First-principles data

La3Co2In4 (P-6) by r2SCAN => largest spin moment within a sphere 1.81 μB
tetragonal PdFeCaAs2 (I-4m2, #119) by r2SCAN => largest spin moment within a sphere 2.79 μB
cubic CoMgTl2F6 (Fm-3m, #225) by r2SCAN+U => largest spin moment within a sphere 2.68 μB
orthorhombic AlFe2CrB4 (Pmmm, #47) by r2SCAN => largest spin moment within a sphere 1.64 μB
rhombohedral CrAgS2 (R-3m, #166) by r2SCAN => largest spin moment within a sphere 2.75 μB [experimental value: CrAgS2 (R3m): ordered moment = 2.66 μB (for Cr, at 1.5 K, by neutron diffraction, on a powder)]
La2MnO6 (C2/c) by r2SCAN+U => largest spin moment within a sphere 0.87 μB
MnS (Amm2) by r2SCAN => largest spin moment within a sphere 4.14 μB [experimental value: MnS (α, Fm-3m): ordered moment = 5 μB (for Mn, low temperature, neutron diffraction)]
trigonal IrRhLaO6 (P-31c, #163) by r2SCAN => largest spin moment within a sphere 0.89 μB
CrPt9In2 (P4/mmm) by r2SCAN => largest spin moment within a sphere 2.97 μB
monoclinic PuAcRb2Te4 (P2/m, #10) by r2SCAN+rVV10 => largest spin moment within a sphere 4.99 μB
YFeB2 (Pnma) by r2SCAN => largest spin moment within a sphere 2.03 μB, best other order less best altermagnet -67 meV per magnetic atom
orthorhombic BeGdRbS3 (Cmcm, #63) by r2SCAN+rVV10 => largest spin moment within a sphere 6.95 μB, best other order less best altermagnet -1.3 meV per magnetic atom